First-principles data

With vdW-DF, we obtain for AuCuMg₂Si₂ (No. 22) an electronic DOS in a window of about ±0.2 eV centered on the Fermi energy of 0.393 states/eV per atom.
With GGA-PBEsol, we obtain for Ba<sub>2</sub>SnNbO<sub>6</sub> (No. 123) (remark: doubtful) an electronic DOS in a window of about ±0.2 eV centered on the Fermi energy of 0.248 states/eV per atom.
Calculations on Hg<sub>3</sub>S<sub>2</sub>Te (No. 119) (using the Cd<sub>3</sub>S<sub>2</sub>Te cell parameters) with Stillinger-Weber (force field) yield a c<sub>44</sub> of 24.01 GPa, a ν (Hill average) of 0.357, a polycrystalline longitudinal elastic wave velocity v<sub>l</sub> of 3.175 km/s, an aggregate shear-wave velocity V<sub>S</sub> of 1.498 km/s and a Debye temperature from elastic constants of 166.0 K.
With LDA, we obtain for WMo3 (P2/m) (+1.5% biaxial strain in the (001) plane) a calculated E<sub>g</sub> of 0.00 eV.
Calculations on AlB<sub>7</sub>N<sub>8</sub> (No. 8) (+1% equibiaxial strain in (001)) with CHGNet 0.3.0 (machine-learned potential) yield an atomic volume of 6.5 A^3/atom.
Calculations on CaMg4Mn (P-6m2) with GGA-PBE yield an atomic volume of 24.6 A^3/atom.
Calculations on B3 beryllium selenide (-1% uniaxial strain parallel to [110]) with GW (G₀W₀@PBEsol) yield a calculated smallest valence-to-conduction band gap at the same k-point of 5.699 eV. In the lab, unstrained BeSe (zincblende, F-43m) shows a smallest direct gap of 5.5 eV (direct gap at zone centre).
Calculations on cesium oxide (No. 58) with r²SCAN yield a ρ of 4.752 g/cm^3, a mean nearest-neighbor separation of 2.825 Å, a unit-cell edge length b of 7.178 Å and a shortest interatomic distance involving Cs of 2.825 Å. Experimentally, Cs2O (R-3m) has a density of 4.65 g/cm³.
Calculations on Ge5Si3 (Cm) (-2% uniaxial strain along [010]) with GGA-PBE yield a first-shell Si bond distance (max.) of 2.455 Å.
Calculations on VNbC<sub>2</sub> (No. 187) with GGA-PBE yield an atomic volume of 10.2 A^3/atom.
With HSE03, we obtain for a sheet of HfSnS2Se2 a calculated E<sub>g</sub> of 0.48 eV.
Calculations on CdSn2ZnO4 (P4mm) with LDA yield an electron effective mass of 0.45 m_e.
With r²SCAN, we obtain for Hf<sub>2</sub>Ni (No. 140) an atomic volume of 17.6 A^3/atom. Experimentally, it has a volume of 17.95 Å³/atom (diffraction).
Calculations on ordered Hf<sub>0.25</sub>Zr<sub>0.75</sub>O<sub>2</sub> (No. 123) with GGA-PBEsol yield an atomic volume of 10.8 A^3/atom.
Calculations on Bi<sub>3</sub>Fe<sub>2</sub>CoO<sub>9</sub> (No. 12) with PBE+U yield an atomic volume of 12.6 A^3/atom.
Calculations on ZrTlAlAs<sub>2</sub> (No. 115) with PET-OMat-S (machine-learned potential) yield a lowest optical phonon frequency at Γ (imaginary shown as negative) of 38.76 1/cm.
With GGA-PBEsol, we obtain for TiVO<sub>4</sub> (No. 113) (+1.5% equibiaxial strain in (100)) an electronic DOS in a window of about ±0.4 eV centered on the Fermi energy of 0.396 states/eV per atom, a spin polarization around the Fermi energy of 86.96 %, a maximum site-projected spin moment of 0.936 μ_B and an average in-plane stress (tensile positive) of 4.506 GPa.
With GGA-PBE, we obtain for LiMn<sub>2</sub>Te<sub>4</sub> (No. 227) (spin-restricted) an a of 11.04 Å, a ρ of 6.192 g/cm^3 and a mean nearest-neighbor separation of 2.624 Å.
With PET-OMat-S (machine-learned potential), we obtain for Li<sub>3</sub>In (No. 225) an atomic volume of 18.2 A^3/atom.
With LDA, we obtain for Pd2Au2In3Sn (Amm2) (+2.4% uniaxial strain along [001]) a first-shell In bond distance (max.) of 3.115 Å and an average strain perpendicular to the loading direction of -0.954 %.
With r²SCAN, we obtain for IrCu<sub>2</sub>Al (No. 160) an electronic DOS in a window of about ±0.2 eV centered on the Fermi energy of 0.427 states/eV per atom.
With revPBE, we obtain for Hf<sub>3</sub>Ti<sub>2</sub>Ga<sub>3</sub> (No. 193) a calculated E<sub>g</sub> of 0.00 eV.
Calculations on ordered W<sub>0.25</sub>Mo<sub>0.75</sub>S<sub>2</sub> (No. 25) with r2SCAN+D3(BJ)-ATM+SOC (remark: doubtful: it includes the strain energy of another functional's geometry) yield a formation enthalpy of -1.03 eV atom⁻¹.
Calculations on CdZnSSe (P3m1) (-0.8% uniaxial strain along [0001]) with PET-OMat-S (machine-learned potential) yield an atomic volume of 24.8 A^3/atom.